r2SCAN+U run on Mn5MgO8 (space group I-4m2, #119) finished: energy of formation = -2.2 eV/atom
DFT-r2SCAN run on GaFe3Si2 (space group P6/mmm, #191) finished: volume = 14 Å³/atom
r2SCAN+U run on monoclinic CoBa2Si2O7 finished: volume = 15 Å³/atom; vs experiment: volume = 14.91 Å³/atom (diffraction)
DFT-r2SCAN run on HfZrCN (space group R3m) finished: net moment = 0.0 μB/atom
DFT-r2SCAN run on VHfGe (space group I4/mmm, #139) finished: net moment = 0.0 μB/atom
DFT-r2SCAN run on ZnPdGd (space group P-62m, #189) finished: volume = 20 Å³/atom
DFT-r2SCAN run on Cd3AuSc4 (space group P4/mmm, #123) finished: energy of formation = -0.5 eV/atom
r2SCAN+rVV10 run on Ga2Hg3Se6 (space group R3, #146) finished: volume = 27 Å³/atom
r2SCAN+rVV10 run on ordered GaSn0.5Si0.5S3 (space group Fdd2, #43) finished: volume = 23 Å³/atom
DFT-r2SCAN run on BiCaBaSbO6 (space group P222, #16) finished: calculated band gap = 2.6 eV
DFT-r2SCAN run on Sc6Ni2Ru (space group Immm) finished: shear modulus = 32 GPa, Young's modulus = 86 GPa
DFT-r2SCAN run on β-MoMgO4 finished: density = 3.81 g/cm³, energy above competing phases = -46 meV/atom, cohesive energy = 5.61 eV/atom
r2SCAN+rVV10 run on hexagonal MoTe2 finished: net moment = 0.0 μB/atom
r2SCAN+rVV10 run on cubic BaF2 (space group Fm-3m, #225) finished: bulk modulus = 64 GPa; vs experiment: bulk modulus = 57 GPa (cubic, polycrystal, 293 K)
r2SCAN+DMFT at 600 K with a fixed double counting, paramagnetic run on MnPd7 (space group Fm-3m), double counting: fixed, kelvin: 600 finished: paramagnet's gap by DMFT = 0.0 eV, paramagnet's largest lasting local moment along one axis by DMFT = 4.24 μB, largest instantaneous local moment along one axis by DMFT = 4.31 μB
DFT-r2SCAN run on Co2Mg3Dy4 (space group P2/m, #10), (20-1) surface finished: surface energy = 0.9 J/m2
r2SCAN+rVV10 run on alpha-BeH2, spin-restricted finished: volume = 8 Å³/atom; vs experiment: BeH2 (Ibam): volume = 8.09 Å³/atom (diffraction)
DFT-r2SCAN run on Ga3Mn5 (space group Cmmm, #65) finished: shear modulus = 55 GPa, Young's modulus = 133 GPa
DFT-r2SCAN run on high-temperature hexagonal Al2BaO4 finished: volume = 15 Å³/atom; vs experiment: volume = 14.88 Å³/atom (diffraction)
HSE06, on r2SCAN+rVV10's cells run on ScO2 (space group C2/m, #12) finished: HSE06 gap's slope with pressure = 11.8 meV per GPa, HSE06 gap's slope with the logarithm of the volume = -2.29 eV
DFT-r2SCAN run on 6H hexagonal perovskite MoCr2Ba3O9, (10-10) surface finished: surface energy = 1.3 J/m2
DFT-r2SCAN run on Ga5Fe6 (space group C2/m, #12) finished: net moment = 1.3 μB/atom
r2SCAN+rVV10 run on stannite HgCu2SiTe4, (001) surface finished: surface energy = 0.5 J/m2
DFT-r2SCAN run on scheelite-type Mo2YNaO8 (space group I-4, #82) finished: volume = 13 Å³/atom